Computed values

At the LDA level, CaF2-type Al2Pt shows a density of states within about 0.4 eV of the Fermi level of 0.387 states/eV per atom.

At the PBE0@PBE level, the neutral Zn self-interstitial (Zn_i) in zinc-blende ZnSe (space group F-43m, cubic) (calculated in a cell of 32 atoms) shows a theoretical widest gap near the Fermi level of 1.360 eV and a theoretical gap between filled and empty levels of 1.106 eV. Measurements on ZnSe (F-43m) find a band gap of 2.7 eV (p-type).

According to PBEsol, a neutral Te monovacancy (VTe) (site 1 of 3) in Cd5ZnTe6 (space group P31m, trigonal) (36-atom supercell, elemental reference states) has a formation energy of 2.58 eV.

According to PBE, a neutral O vacancy (site 5 of 10) in Lu4AlNbO10 (space group Cc) (32-atom cell, from the pure elements) has a formation energy of 5.85 eV.

According to PBE+D3(BJ), the Ge2N2O (110) surface (space group Imm2, orthorhombic) (slab thickness = 11.8 Å) has an electron affinity of 5.13 eV.

At the LDA level, the Nb2CP MAX phase (11-20) surface (slab thickness = 8.2 Å) shows a work function of 4.42 eV.

According to RPBE, the (100) surface of LiBGeO4 (space group I-4) (4.6 Å film) has a theoretical smallest direct gap of 3.854 eV.

At the PBE level, InScSiGeO7 (space group P1, triclinic) shows a mean electronic relative permittivity of 3.701 and a long-wavelength refractive index (mean over directions) of 1.924.

At the SevenNet-0 (machine-learned potential) level, the TaN (10-10) surface (space group P63/mmc, hexagonal) (slab thickness = 7.5 Å) shows a surface energy of 1.44 J/m2.

At the PBE level, the (11-20) surface of Mg2AsI (space group P3m1) (8.2 Å film) shows a theoretical smallest direct gap of 1.332 eV.

At the r2SCAN level, ordered PtAl1.5Ga0.5 (space group Pn-3m, cubic) shows a bulk modulus of 142 GPa.

According to PBE+D3(BJ), a sheet of MoSeTe (space group Pmn21, orthorhombic) (layer count 1) has a cleavage energy of 0.60 J/m2.

At the HSE06 level, Pb substituting for Al (site 5 of 6) in GaAl6As7 (space group Cm) (1 in 18) shows a theoretical widest gap near the Fermi level of 0.833 eV, a theoretical gap between filled and empty levels of 0.000 eV and a largest spin moment on one atom of 0.105 μB.

According to r2SCAN+D3(BJ), the AlGa3N2P2 (010) surface (space group Cm, monoclinic) (slab thickness = 3.5 Å) has an ionization energy of 6.00 eV.

According to PBEsol, a neutral O vacancy (site 5 of 6) in W3MoO12 (space group P4) (32-atom cell) (remark: doubtful) has a net spin moment of the cell of 0.223 μB and a largest spin moment on one atom of 0.060 μB.

At the PBE level, Pt substituting for Ni in NiSi2 (space group Fm-3m) (1 in 8) shows a density of states within about 0.4 eV of the Fermi level of 0.286 states/eV per atom.

According to HSE06@PBE, the cinnabar-type CdTe (10-10) surface (slab thickness = 9.1 Å) has an ionization energy of 5.33 eV. Measurements on CdTe (F-43m) find an ionisation energy of 5.9 eV (photoemission threshold).

According to PBEsol, the AlGaIn2As3P (010) surface (space group Cm, monoclinic) (slab thickness = 10.3 Å) has a surface energy of 0.67 J/m2.

According to revPBE, the ordered AgBr0.5I0.5 (100) surface (space group C2/m, monoclinic) (slab thickness = 19.2 Å) (remark: doubtful: the cells may differ in a second way, such as a distortion that only some of them made, so their differences needn't come from the stated change) has an electron affinity of 3.79 eV.

At the PBEsol level, the (010) surface of WMoSi4 (space group Cmmm) (3.9 Å film) shows a mean distance to the nearest neighbour of 2.493 Å, a distance between the film's outermost nuclei of 2.454 Å and a shortest distance between two atoms of 2.453 Å.

According to LDA, a Cl-for-S substitution (ClS) in ordered WS0.5Te1.5 (space group P3m1, trigonal) (1-in-4 replacement) has a theoretical widest gap near the Fermi level of 0.362 eV and a theoretical gap between filled and empty levels of 0.000 eV.

At the r2SCAN level, the (110) surface of CsCl-type CsI (space group Pm-3m) (9.6 Å film) shows a theoretical band gap of 4.09 eV. Experiment gives bulk CsI (Pm-3m) a band gap of 6.4 eV (host lattice of activated phosphor).

According to r2SCAN, a sheet of ordered GeS0.5Se0.5 has an ionization energy of 4.92 eV.

According to GW (G₀W₀@PBEsol), ordered Li2Se0.75S0.25 (space group Pm-3m, cubic) has a theoretical band gap of 4.37 eV.

At the HSE06@PBE level, neutral antisite S on the Sn sublattice (SSn) (next to 5 S and 1 Se) in ordered SnS1.75Se0.25 (space group R3m, rhombohedral) (calculated in a cell of 24 atoms) shows a theoretical widest gap near the Fermi level of 1.457 eV and a theoretical gap between filled and empty levels of 1.457 eV.

At the PBE level, the Au (100) surface (space group I4/mmm, tetragonal) (slab thickness = 5.1 Å) shows a work function of 4.79 eV. Experimentally, Au (Fm-3m) has a work function of 5.22 eV ((100) face).

At the LDA level, neutral antisite Si on the Pd sublattice (SiPd) (site 1 of 2) in Pd2CoRuSi8 (space group P2/m, monoclinic) (calculated in a cell of 24 atoms) shows a density of states within about 0.4 eV of the Fermi level of 0.323 states/eV per atom.

According to r2SCAN, a neutral Ba monovacancy (VBa) (site 1 of 2) in Ti3SrBa2O9 (space group Pm, monoclinic) (calculated in a cell of 30 atoms) has a net spin moment of the cell of 2 μB and a largest spin moment on one atom of 0.235 μB.

At the PET-OMat-S+D3(BJ) (machine-learned potential) level, AlGaIn3P4As (space group Cm, monoclinic) shows a bulk modulus of 69 GPa.

At the PBE level, a neutral Bi monovacancy (VBi) in BiAgS2 (space group R-3m, rhombohedral) (28-atom supercell, elemental reference states) (remark: doubtful: it includes the strain energy of another functional's geometry) shows a formation energy of 1.40 eV.

At the PW91 level, face-centered cubic K shows a density of states within about 0.4 eV of the Fermi level of 0.808 states/eV per atom.

At the PBEsol level, the GaIn2As3 (100) surface (space group Imm2, orthorhombic) (slab thickness = 4.3 Å) shows an electron affinity of 3.56 eV.